formula & symmetry & case & theory & remark & result & lab value \\
\hline
hexagonal NaNbS2 & P6_3/mmc & in the unit cell of NaNbSe2 & PET-OMat-S (machine-learned potential) & - & G_Hill 28.91 GPa; isotropic Young's modulus in the Voigt–Reuss–Hill (VRH) scheme 70.11 GPa; elastic stiffness c11 105.7 GPa; elastic stiffness c12 34.04 GPa; elastic stiffness c13 5.26 GPa; elastic stiffness c33 77.26 GPa & - \\
tetragonal CuCo3 & P4/mmm & - & MACE-MPA-0 (machine-learned potential) & - & G_Hill 85.93 GPa; isotropic Young's modulus in the Voigt–Reuss–Hill (VRH) scheme 222.0 GPa; elastic stiffness c11 308.9 GPa; elastic stiffness c12 77.32 GPa; elastic stiffness c13 143.1 GPa; elastic stiffness c33 257.3 GPa & - \\
hexagonal Ta3S4 & P6_3/m & - & SevenNet-l3i5 (machine-learned potential) & - & G_Hill 49.08 GPa; isotropic Young's modulus in the Voigt–Reuss–Hill (VRH) scheme 125.0 GPa; elastic stiffness c11 139.7 GPa; elastic stiffness c12 45.03 GPa; elastic stiffness c13 73.51 GPa; elastic stiffness c33 186.3 GPa & - \\
NbAs & I41md & on the lattice of NbP & AM05 & - & G_Hill 113.6 GPa; isotropic Young's modulus in the Voigt–Reuss–Hill (VRH) scheme 299.6 GPa; elastic stiffness c11 420.5 GPa; elastic stiffness c12 255.2 GPa; elastic stiffness c13 211.4 GPa; elastic stiffness c33 322.8 GPa & - \\
orthorhombic stannic oxide & Pbcn & in the unit cell of PbO2 & DFT (r2SCAN) & - & G_Hill 70.15 GPa; isotropic Young's modulus in the Voigt–Reuss–Hill (VRH) scheme 166.5 GPa; Poisson's ratio from the Hill-averaged bulk and shear moduli 0.187; polycrystalline longitudinal elastic wave velocity v_l 5.484 km s⁻¹; transverse wave speed c_T in a polycrystalline solid 3.404 km s⁻¹ & unstrained SnO2 (P42/mnm): shear modulus 101.7 GPa, Young's modulus 263 GPa (298 K), Poisson's ratio 0.29 (298 K); unstrained SnO2 (rutile, P42/mnm): longitudinal speed of sound 7.062 km/s (298 K, Hill average from single-crystal constants, ultrasonic pulse), transverse speed of sound 3.84 km/s \\
trigonal Sc2GaN3 & P-3m1 & - & DFT (PBE) & - & G_Hill 103.6 GPa; isotropic Young's modulus in the Voigt–Reuss–Hill (VRH) scheme 264.9 GPa; elastic stiffness c11 392.3 GPa; elastic stiffness c12 123.0 GPa; elastic stiffness c13 89.43 GPa & - \\
CdHg3Se2Te2 & Pm & - & Stillinger-Weber (force field) & - & G_Hill 18.13 GPa; isotropic Young's modulus in the Voigt–Reuss–Hill (VRH) scheme 48.16 GPa & - \\
zinc-blende GaAs & F-43m & - & DFT (PBE) & - & G_Hill 40.38 GPa; isotropic Young's modulus in the Voigt–Reuss–Hill (VRH) scheme 99.25 GPa; elastic stiffness c11 99.32 GPa; elastic stiffness c12 41.85 GPa; elastic stiffness c44 50.72 GPa; Poisson's ratio from the Hill-averaged bulk and shear moduli 0.229 & shear modulus 46.6 GPa, Young's modulus 120 GPa (zincblende), C11 118.1 GPa, C12 53.84 GPa (zincblende, single crystal, 298 K, adiabatic), C44 59.4 GPa (zinc blende), Poisson's ratio 0.24 \\
AgYSi2O6 & P4/mmm & at 4 GPa & PET-OMat-S (machine-learned potential) & - & G_Hill 133.1 GPa; isotropic Young's modulus in the Voigt–Reuss–Hill (VRH) scheme 337.5 GPa; elastic stiffness c11 363.8 GPa; elastic stiffness c12 171.3 GPa; elastic stiffness c13 190.2 GPa; elastic stiffness c33 347.1 GPa & - \\
cubic gallium(III) antimonide & - & - & PBE+D3(BJ) & - & G_Hill 30.41 GPa; isotropic Young's modulus in the Voigt–Reuss–Hill (VRH) scheme 76.14 GPa; elastic stiffness c11 79.33 GPa; elastic stiffness c12 37.04 GPa; elastic stiffness c44 38.80 GPa; Poisson's ratio from the Hill-averaged bulk and shear moduli 0.252 & shear modulus 34.2 GPa (isotropic average of measured elastic constants), Young's modulus 76 GPa (sphalerite), C11 88.39 GPa (298 K, ultrasonic wave velocities), C12 40.33 GPa (cubic, single crystal, 298 K), C44 43.16 GPa (single crystal, 298 K), Poisson's ratio 0.248 (isotropic average of measured elastic constants) \\
tetragonal Al3NAs2 & I-4m2 & - & PET-OMat-S (machine-learned potential) & - & G_Hill 54.80 GPa; isotropic Young's modulus in the Voigt–Reuss–Hill (VRH) scheme 136.9 GPa; elastic stiffness c11 180.4 GPa; elastic stiffness c12 41.88 GPa; elastic stiffness c13 65.95 GPa; elastic stiffness c33 117.0 GPa & - \\
rhombohedral GaAl3O6 & R-3 & - & DFT (r2SCAN) & - & G_Hill 127.6 GPa; isotropic Young's modulus in the Voigt–Reuss–Hill (VRH) scheme 317.3 GPa; elastic stiffness c11 461.0 GPa; elastic stiffness c12 146.2 GPa; elastic stiffness c13 79.78 GPa & - \\
InAlSbAs & Pmm2 & on the lattice of InGaSbAs & DFT (PBE) & - & G_Hill 26.50 GPa; isotropic Young's modulus in the Voigt–Reuss–Hill (VRH) scheme 66.92 GPa; Poisson's ratio from the Hill-averaged bulk and shear moduli 0.263; polycrystalline longitudinal elastic wave velocity v_l 4.183 km s⁻¹; transverse wave speed c_T in a polycrystalline solid 2.373 km s⁻¹; Debye characteristic temperature from elastic data 253.2 K & - \\
monoclinic HfWTi2O8 & Cm & - & MACE-MPA-0 (machine-learned potential) & - & G_Hill 42.24 GPa; isotropic Young's modulus in the Voigt–Reuss–Hill (VRH) scheme 115.5 GPa; Poisson's ratio from the Hill-averaged bulk and shear moduli 0.367; polycrystalline longitudinal elastic wave velocity v_l 5.802 km s⁻¹; transverse wave speed c_T in a polycrystalline solid 2.658 km s⁻¹; Debye characteristic temperature from elastic data 373.9 K & - \\
Th2SbO2I & P4mm & on the lattice of Th2AsO2I & DFT (r2SCAN) & - & G_Hill 32.86 GPa; isotropic Young's modulus in the Voigt–Reuss–Hill (VRH) scheme 75.16 GPa; elastic stiffness c11 161.5 GPa; elastic stiffness c12 33.70 GPa; elastic stiffness c13 26.94 GPa; elastic stiffness c33 15.44 GPa & - \\
TaWCo6 & P-6m2 & - & MACE-MPA-0 (machine-learned potential) & - & G_Hill 110.0 GPa; isotropic Young's modulus in the Voigt–Reuss–Hill (VRH) scheme 286.9 GPa; elastic stiffness c11 407.0 GPa; elastic stiffness c12 170.5 GPa; elastic stiffness c13 151.6 GPa; elastic stiffness c33 437.8 GPa & - \\
MnS & P63/mmc & on the lattice of MnSe & DFT (PBEsol) & - & G_Hill 24.58 GPa; isotropic Young's modulus in the Voigt–Reuss–Hill (VRH) scheme 61.81 GPa; maximum local spin moment 3.980 Bohr magnetons; Poisson's ratio from the Hill-averaged bulk and shear moduli 0.257; polycrystalline longitudinal elastic wave velocity v_l 4.287 km s⁻¹ & unstrained MnS (α, Fm-3m): ordered moment 5 μB (for Mn, 4.2 K) \\
cubic cobalt metal & Fm-3m & - & EAM (force field) & - & G_Hill 59.92 GPa; isotropic Young's modulus in the Voigt–Reuss–Hill (VRH) scheme 161.5 GPa; elastic stiffness c11 213.5 GPa; elastic stiffness c12 157.5 GPa; elastic stiffness c44 99.09 GPa; Poisson's ratio from the Hill-averaged bulk and shear moduli 0.347 & Young's modulus 199.7 GPa (β (fcc), 298 K), C11 225 GPa (298 K), C12 160 GPa (298 K), C44 92 GPa (298 K), Poisson's ratio 0.337 (β (fcc), 298 K); Co (P63/mmc): shear modulus 78 GPa \\
B1 tin monocarbide & - & - & PET-OMAD-S (machine-learned potential) & - & G_Hill 109.9 GPa; isotropic Young's modulus in the Voigt–Reuss–Hill (VRH) scheme 265.8 GPa; elastic stiffness c11 270.7 GPa; elastic stiffness c12 93.40 GPa; elastic stiffness c44 126.8 GPa; Poisson's ratio from the Hill-averaged bulk and shear moduli 0.209 & - \\
hexagonal AlNbC2 & P6_3mc & - & PET-OMAD-S (machine-learned potential) & - & G_Hill 51.13 GPa; isotropic Young's modulus in the Voigt–Reuss–Hill (VRH) scheme 137.9 GPa; elastic stiffness c11 256.6 GPa; elastic stiffness c12 146.7 GPa; elastic stiffness c13 123.7 GPa; elastic stiffness c33 150.1 GPa & - \\
rhombohedral InGa2AlS6 & R3 & - & SevenNet-l3i5 (machine-learned potential) & - & G_Hill 15.97 GPa; isotropic Young's modulus in the Voigt–Reuss–Hill (VRH) scheme 44.69 GPa; elastic stiffness c11 129.8 GPa; elastic stiffness c12 75.81 GPa; elastic stiffness c13 38.95 GPa; elastic stiffness c33 110.5 GPa & - \\
In5P3Bi2 & I-4m2 & on the lattice of In5P3Sb2 & DFT (PBEsol) & - & G_Hill 18.68 GPa; isotropic Young's modulus in the Voigt–Reuss–Hill (VRH) scheme 50.79 GPa; elastic stiffness c11 96.43 GPa; elastic stiffness c12 34.96 GPa; elastic stiffness c13 50.40 GPa; elastic stiffness c33 77.96 GPa & - \\
monoclinic In6AsSb5 & Cm & - & PET-MAD-S 1.6 (machine-learned potential) & - & G_Hill 21.11 GPa; isotropic Young's modulus in the Voigt–Reuss–Hill (VRH) scheme 54.79 GPa; Poisson's ratio from the Hill-averaged bulk and shear moduli 0.297; Vickers hardness (empirical model) 3.188 GPa; polycrystalline longitudinal elastic wave velocity v_l 3.609 km s⁻¹; transverse wave speed c_T in a polycrystalline solid 1.938 km s⁻¹ & - \\
trigonal AuInSe2 & P3m1 & - & MACE-MPA-0 (machine-learned potential) & - & G_Hill 4.34 GPa; isotropic Young's modulus in the Voigt–Reuss–Hill (VRH) scheme 12.41 GPa; elastic stiffness c11 65.42 GPa; elastic stiffness c12 51.43 GPa; elastic stiffness c13 11.57 GPa; elastic stiffness c33 27.61 GPa & - \\
hexagonal trisodium nitride & P6_3/mmc & - & DFT (LDA) & doubtful: the cell is unstable against strain in DFT & G_Hill 8.93 GPa; isotropic Young's modulus in the Voigt–Reuss–Hill (VRH) scheme 24.85 GPa; elastic stiffness c11 47.62 GPa; elastic stiffness c12 43.95 GPa; elastic stiffness c13 16.43 GPa; elastic stiffness c33 95.09 GPa & - \\
hcp Ir & P63/mmc & - & GFN1-xTB (tight binding) & - & G_Hill 68.38 GPa; isotropic Young's modulus in the Voigt–Reuss–Hill (VRH) scheme 185.1 GPa; energy relative to fcc 64.97 meV atom⁻¹; Poisson's ratio from the Hill-averaged bulk and shear moduli 0.353; polycrystalline longitudinal elastic wave velocity v_l 3.815 km s⁻¹; transverse wave speed c_T in a polycrystalline solid 1.816 km s⁻¹ & Ir (Fm-3m): shear modulus 209 GPa (polycrystal, 298 K), Young's modulus 510 GPa (in tension), longitudinal speed of sound 5.444 km/s (298 K, quasi-isotropic); Ir (fcc, Fm-3m): Poisson's ratio 0.26 (298 K, annealed), transverse speed of sound 3050 m/s \\
orthorhombic MnCoPtPd & Pmm2 & - & PET-OMat-S (machine-learned potential) & - & G_Hill 72.53 GPa; isotropic Young's modulus in the Voigt–Reuss–Hill (VRH) scheme 186.2 GPa & - \\
trigonal CuCdZnO3 & P3m1 & - & SevenNet-l3i5 (machine-learned potential) & - & G_Hill 17.62 GPa; isotropic Young's modulus in the Voigt–Reuss–Hill (VRH) scheme 50.24 GPa; elastic stiffness c11 140.7 GPa; elastic stiffness c12 102.1 GPa; elastic stiffness c13 94.22 GPa; elastic stiffness c33 157.5 GPa & - \\
ZrGeO4 & P4/nbm & - & SevenNet-0 (machine-learned potential) & - & G_Hill 70.34 GPa; isotropic Young's modulus in the Voigt–Reuss–Hill (VRH) scheme 191.0 GPa; Poisson's ratio from the Hill-averaged bulk and shear moduli 0.357; polycrystalline longitudinal elastic wave velocity v_l 7.348 km s⁻¹; transverse wave speed c_T in a polycrystalline solid 3.460 km s⁻¹; Debye characteristic temperature from elastic data 525.6 K & - \\
tetragonal MnPd6Ni5 & P4/mmm & - & PET-OMat-S (machine-learned potential) & - & G_Hill 74.22 GPa; isotropic Young's modulus in the Voigt–Reuss–Hill (VRH) scheme 193.9 GPa; elastic stiffness c11 284.7 GPa; elastic stiffness c12 87.45 GPa; elastic stiffness c13 136.1 GPa; elastic stiffness c33 212.4 GPa & - \\
zinc-blende SiGe & F-43m & - & GFN1-xTB (tight binding) & - & G_Hill 39.18 GPa; isotropic Young's modulus in the Voigt–Reuss–Hill (VRH) scheme 100.4 GPa; elastic stiffness c11 114.5 GPa; elastic stiffness c12 57.30 GPa; elastic stiffness c44 48.37 GPa & - \\
TaNb2BiO10 & P-4 & - & PET-OMat-S+D3(BJ) (machine-learned potential) & - & G_Hill 28.49 GPa; isotropic Young's modulus in the Voigt–Reuss–Hill (VRH) scheme 70.33 GPa; elastic stiffness c11 73.36 GPa; elastic stiffness c12 25.55 GPa; elastic stiffness c13 24.27 GPa; elastic stiffness c33 106.6 GPa & - \\